First-principles data

When InAlGa2As3Sb [Cm] is calculated with PBE (remark: doubtful: it includes the strain energy of another functional's geometry), the heat of formation is -0.26 eV/atom.
We ran PBE+D3 on a (11-20)-oriented ordered Hg<sub>0.5</sub>Zn<sub>0.5</sub>O surface [P3m1, #156] (8.3 Å film) and found that its ionization energy is 5.89 eV.
When 1T-TaS2 [P-3m1] is calculated with MACE-MPA-0 (machine-learned potential) (remark: doubtful: it includes the strain energy of another functional's geometry), the heat of formation is -1.02 eV/atom. Experiment gives TaS2 (P63/mmc) a formation enthalpy of -354 kJ/mol (powder, Kubaschewski's thermochemical tables).
When Ga4SeS3 [P3m1] (under -0.8% of biaxial strain in the (0001) plane) is calculated with rev-vdW-DF2, the lattice parameter along the a axis is 3.620 Å and the length of lattice vector c is 15.74 Å.
When a (11-20)-oriented 2H-LiNbS<sub>2</sub> surface (5.0 Å film) is calculated with PBEsol, the calculated band gap E<sub>g</sub> is 0.00 eV.
When the (11-20) surface of ScInN2 [R-3m] (4.9 Å film) is calculated with MACE-MPA-0 (machine-learned potential), the E<sub>surf</sub> is 1.82 J/m2.
When a (0001)-oriented hcp ruthenium surface [P6<sub>3</sub>/mmc, #194] (6.4 Å film) is calculated with r2SCAN (remark: doubtful: it includes the strain energy of another functional's geometry), the E<sub>surf</sub> is 2.69 J/m2.
When a (110) slab of tungsten (W) [Im-3m, #229] (8.9 Å film) is calculated with PW91 (remark: doubtful: it includes the strain energy of another functional's geometry), the E<sub>surf</sub> is 3.28 J/m2. In the lab, W (bcc, Im-3m) shows a mean surface energy of 2.8 J/m².
We ran r2SCAN on a (001)-oriented RuPtGeSi surface [P2<sub>1</sub>, #4] (4.9 Å film) and found that its E<sub>surf</sub> is 1.55 J/m2.
We ran revPBE on a (11-20)-oriented ordered Mg<sub>0.5</sub>Cd<sub>0.5</sub>S surface [R-3m, #166] (15.2 Å film) (remark: doubtful: it includes the strain energy of another functional's geometry) and found that its E<sub>surf</sub> is 0.58 J/m2.
We ran PBEsol on O<sub>N</sub> in delta-tungsten mononitride (under +0.8% of biaxial strain in the (0001) plane, 5.56% O) and found that its DOS within ~0.4 eV of E<sub>F</sub> is 0.447 states/eV per atom.
When Zn<sub>Al</sub> in B1 aluminum arsenide (6.25% Zn) is calculated with PBEsol, the lattice parameter along the a axis is 5.250 Å, the average bond length at the dopant site (6 nearest neighbors) is 2.651 Å and the volumetric strain based on volume per atom is -0.145 %.
When a (0001) film of Mg<sub>3</sub>Sn (about 13 Å thick, with Zn for the outermost Mg) is calculated with PW91, the E<sub>vac</sub> − E<sub>F</sub> is 4.23 eV.
When Ge<sub>Al</sub> (site 2 of 2) in In<sub>2</sub>Al<sub>2</sub>PAs<sub>3</sub> [R3m, #160] (1 in 8) is calculated with LDA (remark: doubtful), the total magnetic moment per cell is 0.244 μB and the maximum atom-resolved spin moment is 0.029 μB.
When BiSbSe<sub>2</sub>Te [C2/m, #12] is calculated with PBE+D3(BJ), the calculated band gap E<sub>g</sub> is 0.25 eV. As measured, BiSbSe2Te (phase not stated) has a band gap of 0.3 eV (single crystal, approximate, bulk gap of topological insulator).
When a sheet of TaSeTe [R3m, #160] (4 layers) is calculated with PBE+D3(BJ), the average distance from each atom to its closest neighbor is 2.660 Å, the thickness between the outermost atoms is 23.12 Å and the mean interlayer distance is 6.533 Å.
When a (11-20)-oriented CuPt-ordered GaP<sub>0.5</sub>As<sub>0.5</sub> surface (5.9 Å film) is calculated with PBEsol, the calculated band gap E<sub>g</sub> is 0.20 eV. In experiments on bulk GaP0.5As0.5 (alloy, F-43m), the band gap is 2.0 eV (300 K).
When the (010) surface of PdNi3Si4 [P21/m] (6.8 Å film) is calculated with r2SCAN, the calculated band gap E<sub>g</sub> is 0.00 eV.
We ran PBEsol on a (11-20)-oriented In<sub>2</sub>NP surface [R3m, #160] (3.8 Å film) and found that its E<sub>surf</sub> is 0.52 J/m2.
When neutral V<sub>In</sub> (next to 1 As and 3 Sb) in In<sub>4</sub>GaAs<sub>2</sub>Sb<sub>3</sub> [Cm, #8] (30-atom cell, from the pure elements) is calculated with r2SCAN, the formation enthalpy is 2.43 eV.
When a (112̄0) slab of ordered In₀.₂₅Ga₀.₂₅Al₀.₅P [No. 156] (5.9 Å film) is calculated with SevenNet-0 (machine-learned potential), the E<sub>surf</sub> is 0.63 J/m2.
We ran HSE06@PBE on the (100) surface of Al5PAs4 [Imm2] (4.0 Å film) and found that its calculated band gap E<sub>g</sub> is 2.74 eV.
When κ-Fe<sub>3</sub>AlC is calculated with SevenNet-l3i5 (machine-learned potential), the Voigt–Reuss–Hill shear modulus is 82.82 GPa, the VRH Young's modulus is 218.3 GPa, the elastic constant C<sub>11</sub> is 381.9 GPa, the elastic constant C<sub>12</sub> is 109.0 GPa, the elastic constant C<sub>44</sub> is 58.58 GPa and the ν<sub>H</sub> is 0.318.
We ran PBEsol on NbVC [P2<sub>1</sub>/m, #11] and found that its lattice parameter along the a axis is 4.750 Å, its cell parameter along the b axis is 2.993 Å, its length of lattice vector c is 5.194 Å, its mass density is 7.012 g cm⁻³, its average distance from each atom to its closest neighbor is 2.075 Å and its conventional-cell β is 91.58 degrees.